Computed values

orthorhombic Sr2Ta2O7 (Cmcm), under 20 GPa pressure by r2SCAN+SOC => computed bandgap 3.10 eV; vs experiment: Sr2Ta2O7 (Cmcm) at ambient pressure: band gap 4.6 eV (powder)
monoclinic Zr2S3Te (Pm) by DFT-r2SCAN (remark: doubtful: the gap is so narrow that the bands may be crossed or inverted) => computed bandgap 0.09 eV
In2Ga3N5 (Imm2) by DFT-HSE06 => computed bandgap 1.56 eV; vs experiment: In2Ga3N5 (alloy, P63mc): band gap 2.05 eV (film, optical transmission)
rhombohedral SrCaS2 (R-3m), under biaxial strain of +3% in the (10-10) plane by DFT (LDA) => computed bandgap 2.16 eV